First-principles data

| compound | symmetry | experiment | theory | atomic volume [Å^3/atom] |
|---|---|---|---|---|
| Mg1 O8 P2 Sr1 V1 | P-1 | - | r2SCAN+U | 12.1 |
| C1 Ge1 Ta2 | P6_3/mmc | - | DFT (r2SCAN) | 14.1 |
| Ag1 Al1 Se4 Zn2 | I-4 | - | r2SCAN+rVV10 | 23.3 |
| Bi1 In1 O3 | Pna2_1 | volume 13.99 Å³/atom (diffraction) | r2SCANh | 14.1 |
| Bi2 In1 S4 | R-3m | - | r2SCAN+rVV10 | 25.0 |
| LiIrAl2 | Fm-3m | volume 13.54 Å³/atom (diffraction) | DFT (r2SCAN) | 13.5 |
| Ca2 Ge3 O8 | C2/m | - | DFT (r2SCAN) | 11.7 |
| Ag2 F6 In1 | P321 | - | DFT (r2SCAN) | 15.2 |